* Sr4Pd3AuZn4 in Pm: DFT-LDA (remark: doubtful: it includes the strain energy of another functional's geometry) alloy formation enthalpy from the Pnma parent compounds SrPdZn and SrAuZn 1.035 meV per atom
* Ti8C3N2 in C2/m, (110) surface plane, 5.1 Å film: r2SCAN+D3(BJ)-ATM work function Φ 3.44 eV
* In2PBi in I-42d, neutral phosphorus vacancy, 32-atom cell, from the pure elements: r2SCAN+SOC (remark: doubtful: it includes the strain energy of another functional's geometry) defect formation enthalpy ΔHf 2.13 eV
* PdNi2Zn3, (110) film, about 8 Å thick, with Cu for the outermost Ni: DFT (PBEsol) (remark: doubtful) density of states N(E) averaged over approximately EF ± 0.2 eV 0.405 states/eV per atom
* Rb2VF2Cl4 in C2/m, (110) surface plane, 22.4 Å film: hybrid DFT (HSE06) average distance from each atom to its closest neighbor 2.342 Å, height difference between the highest and lowest nuclei in the film 20.42 Å, separation of the closest pair of atoms 1.765 Å
* Y2Cu6Al in P-3m1, scandium-on-yttrium substitution, 1 in 6: DFT (r2SCAN) substitutional energy 0.13 eV
* Sc8Te in P-62m, (10-10) surface plane, 14.5 Å film: DFT (r2SCAN) average distance from each atom to its closest neighbor 3.031 Å, height difference between the highest and lowest nuclei in the film 12.70 Å, separation of the closest pair of atoms 2.904 Å
* ordered In0.125Al0.875N in Cm, neutral interstitial nitrogen, 32-atom cell: hybrid DFT (HSE06) (remark: doubtful) theoretical widest band gap in the vicinity of the Fermi level 2.004 eV
* NbVO5 in P21/m: DFT (PBEsol) B0 128 GPa
* Sr3Ni4Sb4 in I-42m, La substituting for Sr, 1 in 9: optB88-vdW density of states N(E) averaged over approximately EF ± 0.4 eV 0.703 states/eV per atom
* LaNiSi2, (11-20)-oriented film, about 8 Å thick (on the ordered crystal's own axes): DFT (PBEsol) density of states N(E) averaged over approximately EF ± 0.2 eV 0.419 states/eV per atom
* Y7CoIrTe2 in Cm: DFT-LDA (remark: doubtful: it includes the strain energy of another functional's geometry) ΔEf -0.76 eV/atom
* NiAgAl2 in P4/mmm: DFT (PBEsol) θD from the mean sound velocity 389.7 K
* Sr2HgP2 in Cmc21, antimony-on-phosphorus substitution (8-fold site), 1 in 12: r2SCAN+SOC (remark: doubtful: it includes the strain energy of another functional's geometry) substitutional energy 0.31 eV
* Ca6Pd5Ag in Cmmm, (010) surface plane, 22.3 Å film: r2SCAN+SOC (remark: doubtful) density of states N(E) averaged over approximately EF ± 0.2 eV 0.280 states/eV per atom
* C40 titanium disilicide, (0001) surface plane, 6.5 Å film: hybrid DFT (HSE06) density of states N(E) averaged over approximately EF ± 0.2 eV 0.544 states/eV per atom
* YNiCu in Pmma: MACE-MPA-0 (machine-learned potential) lowest zone-center optical phonon frequency (negative if imaginary) 84.38 cm^-1
* IrIn8O8 in I4/mmm, neutral oxygen vacancy, 34-atom cell, from the pure elements: DFT (r2SCAN) defect formation enthalpy ΔHf 2.50 eV
* PdNiAuIn2 in P3m1, (11-20) surface plane, 8.8 Å film: BEEF-vdW (remark: doubtful: it includes the strain energy of another functional's geometry) surface energy per unit area 0.76 J/m^2
* Fe4CoGa in P4/mmm: PBEsol+DMFT largest persistent d-electron local moment in the paramagnet 2.344 μB, maximum instantaneous local moment of a d shell 2.646 μB
* tetradymite-type Bi2Te2Se in R-3m: HSE06+D3(BJ) theoretical widest band gap in the vicinity of the Fermi level 0.781 eV, theoretical occupied-unoccupied gap 0.781 eV; vs experiment: band gap = 0.28 eV (kawazulite, rhombohedral tetradymite-type, 295 K, infrared transmission)
* Sr2HgAsSb in Cmc21, (100) surface plane, 9.2 Å film: DFT (r2SCAN) electron affinity χ 2.85 eV
* TiFePt2, (100) film, about 8 Å thick ({110} on the underlying tetragonal axes), with Ru for the outermost Fe: DFT (PBEsol) work function Φ 4.80 eV
* PtSbSe in P213, (001) surface plane, 12.7 Å film: rev-vdW-DF2 work function Φ 4.83 eV